{"formula": "Y4Au3Li", "sg": "P4/mmm", "xc": "r2SCAN+SOC", "density of states within about 0.2 eV of the Fermi energy [states/eV per atom]": 0.555}
{"formula": "Ta3NbN2", "sg": "P3m1, trigonal", "xc": "WC", "density of states within about 0.2 eV of the Fermi energy [states/eV per atom]": 0.385}
{"formula": "Y3CuZn2", "sg": "P4/mmm, tetragonal", "xc": "r2SCAN+SOC", "density of states within about 0.2 eV of the Fermi energy [states/eV per atom]": 0.757}
{"formula": "SrNiBr6", "sg": "R-3m, rhombohedral", "xc": "MVS", "density of states within about 0.2 eV of the Fermi energy [states/eV per atom]": 0.318}
{"formula": "Sr4ZnIn", "sg": "P4/mmm, tetragonal", "case": "+2.4% uniaxial strain along [001], other dimensions held", "xc": "mBEEF", "density of states within about 0.2 eV of the Fermi energy [states/eV per atom]": 0.817}
{"formula": "Ca2ZnSi", "sg": "Amm2, orthorhombic", "xc": "SCAN", "density of states within about 0.2 eV of the Fermi energy [states/eV per atom]": 0.440, "mean magnitude of the group velocity on the Fermi surface [10⁵ m/s]": 4.029}
{"formula": "NbZnCu4", "sg": "F-43m", "xc": "MS1", "density of states within about 0.2 eV of the Fermi energy [states/eV per atom]": 0.760}
{"formula": "Y2RhCdAl4", "sg": "Amm2", "xc": "PBEsol", "density of states within about 0.2 eV of the Fermi energy [states/eV per atom]": 0.358, "Hill shear modulus [GPa]": 56.84, "aggregate Young's modulus Y (VRH) [GPa]": 141.8, "Voigt-Reuss-Hill Poisson ratio ν_VRH": 0.247, "polycrystalline longitudinal sound velocity [km/s]": 5.581, "S-wave velocity of the polycrystalline material [km/s]": 3.234}
{"formula": "InAl4N2As3", "sg": "I-4m2, tetragonal", "case": "on the lattice of GaAl4N2As3", "xc": "HSE06", "density of states within about 0.2 eV of the Fermi energy [states/eV per atom]": 0.072}
{"formula": "orthorhombic PtSi", "sg": "Pnma, orthorhombic", "case": "+2% uniaxial strain along [001]", "xc": "LDA", "density of states within about 0.2 eV of the Fermi energy [states/eV per atom]": 0.247, "strain-induced change in total energy [meV atom⁻¹]": 3.862, "uniaxial stress (tension positive) [GPa]": 4.029}
{"formula": "MnCo2CuN", "sg": "P4/mmm, tetragonal", "xc": "PBEsol+SOC", "density of states within about 0.2 eV of the Fermi energy [states/eV per atom]": 1.028, "maximum spin magnetic moment on a single atom [μB]": 2.927, "maximum on-site orbital magnetic moment (absolute value) [μB]": 0.025}
{"formula": "Lu3ZrO", "sg": "Pm-3m, cubic", "xc": "OFR2", "density of states within about 0.2 eV of the Fermi energy [states/eV per atom]": 1.256}
{"formula": "AuPdSb", "sg": "F-43m", "xc": "PBEsol", "density of states within about 0.2 eV of the Fermi energy [states/eV per atom]": 0.458, "mean magnitude of the group velocity on the Fermi surface [10⁵ m/s]": 8.082}
{"formula": "NbW4Mo", "sg": "C2/m, monoclinic", "case": "at 6 GPa", "xc": "HSE06", "density of states within about 0.2 eV of the Fermi energy [states/eV per atom]": 0.299}
{"formula": "CdHf3N4", "sg": "Pm-3m, cubic", "xc": "mBEEF", "density of states within about 0.2 eV of the Fermi energy [states/eV per atom]": 0.155}
{"formula": "MoRh", "sg": "P-6m2, hexagonal", "xc": "OFR2", "density of states within about 0.2 eV of the Fermi energy [states/eV per atom]": 0.932, "mean magnitude of the group velocity on the Fermi surface [10⁵ m/s]": 4.885}
{"formula": "HfSnO", "sg": "P3m1", "xc": "HSE06", "density of states within about 0.2 eV of the Fermi energy [states/eV per atom]": 0.230, "mean magnitude of the group velocity on the Fermi surface [10⁵ m/s]": 8.899}
{"formula": "Pb3SiGe4", "sg": "Amm2, orthorhombic", "case": "on the lattice of Sn3SiGe4", "xc": "r2SCAN", "density of states within about 0.2 eV of the Fermi energy [states/eV per atom]": 0.112}
{"formula": "WNi2", "sg": "Immm, orthorhombic", "xc": "LDA", "density of states within about 0.2 eV of the Fermi energy [states/eV per atom]": 0.607, "mean magnitude of the group velocity on the Fermi surface [10⁵ m/s]": 4.162}
{"formula": "TiAu3", "sg": "P4/mmm, tetragonal", "xc": "AM05", "density of states within about 0.2 eV of the Fermi energy [states/eV per atom]": 0.754, "mean magnitude of the group velocity on the Fermi surface [10⁵ m/s]": 4.659}
{"formula": "Heusler MnRu2Sb", "measured": "ordered moment 4.4 μB (for Mn, neutron diffraction)", "xc": "LDA", "density of states within about 0.2 eV of the Fermi energy [states/eV per atom]": 0.655, "mean magnitude of the group velocity on the Fermi surface [10⁵ m/s]": 2.716, "spin polarization near the Fermi level [%]": 96.29, "maximum spin magnetic moment on a single atom [μB]": 3.289}
{"formula": "CaTaN2", "sg": "R-3m, rhombohedral", "xc": "r2SCAN+D3(BJ)", "density of states within about 0.2 eV of the Fermi energy [states/eV per atom]": 0.311, "mean magnitude of the group velocity on the Fermi surface [10⁵ m/s]": 6.098}
{"formula": "W8Hg", "sg": "I4/mmm, tetragonal", "case": "on the lattice of Ta8Hg", "xc": "BLYP", "density of states within about 0.2 eV of the Fermi energy [states/eV per atom]": 0.909}
{"formula": "Zr2AlC", "sg": "R-3m, rhombohedral", "case": "on the lattice of Zr2GaC", "xc": "HSEsol", "density of states within about 0.2 eV of the Fermi energy [states/eV per atom]": 0.277, "mean magnitude of the group velocity on the Fermi surface [10⁵ m/s]": 6.037}